First-principles data

When TaMoSi (space group P-62m) is calculated with HISS, the volume is 15 Å³ per atom. We ran PBEsol+U on Eu₂FeH₆ (space group Fm3̄m) (+1% biaxial strain in the (001) plane) and found that its volume is 11 Å³ per atom. We ran r²SCAN+D3(BJ)-ATM on Zr₂SSeTe₂ (space group P3m1) and found that its volume is 28 Å³ per atom. We ran r2SCAN on indium tantalate (InTaO₄) (space group F4̄3m) and found that its volume is 29 Å³ per atom. Experimentally, InTaO4 (P2/c) has a volume of 11.98 Å³/atom (diffraction). When Ni₅Ge (space group P2/m) is calculated with r2SCAN, the volume is 11 Å³ per atom. When InGaSSe (space group P3m1) (+1.5% biaxial strain in the (0001) plane) is calculated with r²SCAN+D3(BJ), the volume is 26 Å³ per atom. We ran GFN1-xTB (tight binding) on ordered Sn₀.₂₅Si₀.₇₅ (space group Pmmn) (-3% uniaxial strain along [010]) and found that its volume is 24 Å³ per atom. When FrKBrCl (space group P2/m) is calculated with PBEsol, the volume is 39 Å³ per atom. When WCu₅ (space group Cmmm) is calculated with PBEsol, the volume is 12 Å³ per atom. We ran r²SCAN+SOC on LaTiPd₂ (space group P4/mmm) and found that its volume is 20 Å³ per atom. We ran PET-MAD-S 1.6 (machine-learned potential) on magnesium hexafluorotitanate (MgTiF₆) (space group Fm3̄m) and found that its volume is 14 Å³ per atom. We ran HSE06 on C49 hafnium digermanide (+1% uniaxial strain along [001]) and found that its volume is 18 Å³ per atom. Experiment gives unstrained HfGe2 (Cmcm) a volume of 18.03 Å³/atom (diffraction).